First-principles data

| compound | symmetry | theory | cell volume per atom [Å³/atom] | experimental value |
|---|---|---|---|---|
| monoclinic Sc₈C₂N₂SeS₃ | C2/m, no. 12 | PET-OMAD-S (machine-learned potential) | 14.6 | - |
| monoclinic MoPt₂ | C2/m, no. 12 | SevenNet-0 (machine-learned potential) | 15.5 | MoPt2 (Immm): volume = 14.77 Å³/atom (diffraction) |
| orthorhombic NbMoCo₅Al | Amm2, no. 38 | r2SCAN+rVV10 | 11.9 | - |
| tetragonal EuCo₂Si₂ | I4/mmm, no. 139 | r²SCAN | 15.3 | - |